{"formula": "matlockite-type strontium bromide fluoride", "sg": "P4/nmm", "measured": "bulk modulus = 51 GPa", "xc": "r²SCAN", "shear modulus μ [GPa]": 23.0, "modulus of elasticity in tension [GPa]": 58.3, "Poisson's ratio": 0.27, "D_calc [g/cm^3]": 4.70, "bulk modulus [GPa]": 40.1, "AU": 1.3}
{"formula": "CsIn2PuBr6", "sg": "P1", "xc": "r2SCAN+rVV10", "heat of formation [eV atom⁻¹]": -1.44}
{"formula": "cubic BaSrBiMgO6", "sg": "F-43m", "xc": "r²SCAN", "reflectivity at 450 nm [%]": 11, "reflectivity at 550 nm [%]": 7, "reflectivity at 633 nm [%]": 5, "reflectivity at 650 nm [%]": 4}
{"formula": "orthorhombic BaCrO3", "sg": "C2221", "xc": "r2SCAN+U", "bulk modulus B [GPa]": 134}
{"formula": "orthorhombic Ga3Al11", "sg": "Immm", "xc": "r²SCAN", "volume [Å3/atom]": 17.7}
{"formula": "monoclinic NH4FeBP2O8(OH)", "sg": "P21/c", "xc": "r2SCAN+U", "electric field gradient (EFG) Vzz at boron nuclei [×10²¹ V/m²]": -0.22, "asymmetry parameter of the electric field gradient at B": 0.52, "absolute value of the nuclear quadrupole coupling constant of boron [MHz]": 0.220, "highest zero-field quadrupole resonance frequency of the B nuclei [MHz]": 0.115}
{"formula": "orthorhombic TmPdZn", "sg": "Pnma", "xc": "r²SCAN", "mean atoms-in-molecules (AIM) charge on Tm [e]": 1.60, "mean atoms-in-molecules (AIM) charge on Pd [e]": -1.43, "mean atoms-in-molecules (AIM) charge on Zn [e]": -0.17}
{"formula": "orthorhombic ZnICl", "sg": "Cmmm", "xc": "r2SCAN+rVV10", "volume [Å3/atom]": 31.3}